Simulation summary

| crystal | symmetry | system | functional | remark | result | experiment |
|---|---|---|---|---|---|---|
| LiO | P4_2/mnm, No. 136 | at a pressure of 12 GPa | DFT (PBEsol) | - | static dielectric constant ε_0 10 | - |
| A15 Ta3Au | Pm-3n | +1% uniaxial strain along [001] | r2SCAN meta-GGA | - | V/N 18 Å3/atom | unstrained Ta3Au (Pm-3n): volume = 17.78 Å³/atom (diffraction) |
| tetragonal Pt2Si | - | biaxially strained by -2.4% in the (100) plane | BLYP | without LO-TO splitting | maximum zone-center phonon frequency (no LO-TO splitting) 304 cm⁻¹ | - |
| Be2Ge2PBiAs2 | C2, No. 5 | - | HSE06 hybrid DFT | - | E_form -0.1 eV per atom | - |
| Ga3Bi3Te4Se2 | P-1 | - | r2SCAN meta-GGA | - | lowest zone-center optical phonon frequency (negative if imaginary) -50.48 cm⁻¹ | - |
| Lu5Co4Cu | P4/mmm | - | r2SCAN meta-GGA | - | average DOS within approximately ±0.2 eV of the Fermi level 0.473 states/eV per atom; electron spin polarization in an energy window around E_F 7.37 %; largest local magnetic moment (spin contribution) 1.233 μB | - |
| Ba2Cu3P | Pmm2, No. 25 | in the Ba2Pd3P lattice | HSE06 hybrid DFT | - | calculated bandgap 0.0 eV | - |
| rock-salt ZrC | Fm-3m | -1% uniaxial strain along [111] | HSE06 hybrid DFT | - | calculated bandgap 0.0 eV | - |
| Cd3HgZn3S7 | R3m | - | PET-MAD-S 1.6 (machine-learned potential) | - | lowest zone-center optical phonon frequency (negative if imaginary) 19.19 cm⁻¹; lattice thermal conductivity at 300 K, averaged over x, y and z 1.874 W/m-K; lattice thermal conductivity perpendicular to the c axis at 300 K 2.308 W/m-K; phonon thermal conductivity along the c-axis at 300 K 1.006 W/m-K; mean phonon thermal conductivity κ_ph at 300 K, excluding phonon-isotope scattering 1.910 W/m-K | - |
| LiRh2Al | Fm-3m, No. 225 | - | optB86b-vdW | without LO-TO splitting | maximum zone-center phonon frequency (no LO-TO splitting) 461 cm⁻¹ | - |
| CaRhAl4Si2 | P4/mmm, No. 123 | - | DFT (PBEsol) | - | lowest zone-center optical phonon frequency (negative if imaginary) 101.0 cm⁻¹; 300 K lattice-scattering resistivity in the basal plane 21.31 uOhm cm; ρ_c (phonon-limited, 300 K) 47.14 uOhm cm; λ_ep 0.262; electron mean free path λ (300 K) 12.09 nm | - |
| V3Ta2WC6 | P4mm, No. 99 | - | HSE12 | - | calculated bandgap 0.0 eV | - |
| beta-Si3N4 | - | -2.25% uniaxial deformation along [11-20], cell otherwise fixed | DFT (PBEsol) | - | calculated E_g (direct) 4.362 eV | unstrained Si3N4 (γ, spinel, Fd-3m): band gap = 5.05 eV (direct) |
| KRbAuBr3F | Pm, No. 6 | - | DFT (PBEsol) | without LO-TO splitting | maximum zone-center phonon frequency (no LO-TO splitting) 277 cm⁻¹ | - |
| YScPd2 | Fm-3m | - | r2SCAN meta-GGA | - | V/N 20 Å3/atom | - |
| CsNO3 | R3m, No. 160 | - | DFT (PBEsol) | - | E_form -1.1 eV per atom | CsNO3 (P31): formation enthalpy = -506.1 kJ/mol (298.15 K, National Bureau of Standards evaluation of thermochemical measurements) |
| TiV2C2 | R-3m | - | optB86b-vdW | - | V/N 11 Å3/atom | - |
| NbSi2 | Cmcm | +1.2% biaxial strain in the (001) plane | HSE06 hybrid DFT | without LO-TO splitting | maximum zone-center phonon frequency (no LO-TO splitting) 437 cm⁻¹ | - |
| La2Pd2GeAs | P-6m2 | at 2 GPa | r²SCAN+D3(BJ)-ATM+SOC | - | V/N 22 Å3/atom | - |
| Na4GaBr5 | I4/m, No. 87 | - | HSE06 hybrid DFT | - | E_form -1.5 eV per atom | - |
| CsVI3 | P6_3/mmc, No. 194 | - | DFT (PBEsol) | not the ground state | largest local magnetic moment (spin contribution) 2.699 μB | ordered moment = 1.6 μB (CsNiCl3 type, for V, extrapolated to 0 K) |
| wurtzite BP | - | -1.6% [11-20] uniaxial strain | PET-OMat-S (machine-learned potential) | without LO-TO splitting | maximum zone-center phonon frequency (no LO-TO splitting) 815 cm⁻¹ | unstrained BP (zinc blende, F-43m): highest zone-centre phonon = 794 cm⁻¹ (300 K, Raman scattering) |
| LaAgMoWO8 | I-4, No. 82 | - | DFT (PBEsol) | - | Hill-averaged shear modulus G_H 22.72 GPa; E_Hill 62.30 GPa; elastic constant C11 123.3 GPa; elastic constant C12 72.05 GPa; elastic constant C13 56.67 GPa; elastic constant C33 111.0 GPa | - |
| Ca3Ga6BiSb2 | C2/m, No. 12 | - | PET-OMat-S (machine-learned potential) | - | V/N 24 Å3/atom | - |
| NaAcPb2S4 | I4/mmm, No. 139 | - | r2SCAN meta-GGA | - | electron band mass 0.19 m₀ | - |
| MgSe | P4_2/mnm, No. 136 | biaxially strained by -0.8% in the (100) plane | r²SCAN+D3(BJ) | - | static dielectric constant ε_0 6 | - |
| La2Zr3Zn2 | R3m, No. 160 | - | HISS | - | calculated bandgap 0.0 eV | - |
| RbBrF6 | R-3m, No. 166 | - | DFT-LDA | - | E_form -2.0 eV per atom | - |
| CsAuCdTe2 | Cmme, No. 67 | - | DFT (PBEsol) | - | hole conductivity effective mass (directional harmonic mean) 0.519 m₀; Hill-averaged shear modulus G_H 5.88 GPa; E_Hill 15.82 GPa; Voigt-Reuss-Hill Poisson ratio ν_VRH 0.345; longitudinal sound speed in the polycrystalline material 1.948 km s⁻¹ | - |
| ordered Sr0.5Ca0.5IrFeGe2 | C222, No. 21 | - | MS-B86bl | - | average DOS within approximately ±0.2 eV of the Fermi level 0.438 states/eV per atom; electron spin polarization in an energy window around E_F -8.50 %; largest local magnetic moment (spin contribution) 1.843 μB | - |
| MgNbIrZn | F-43m | - | HSE06 hybrid DFT | - | electron band mass 0.42 m₀ | - |
| Ca3BiBrCl2 | P4/mmm, No. 123 | - | vdW-DF2 | - | θ_D from the mean sound velocity 245.2 K | - |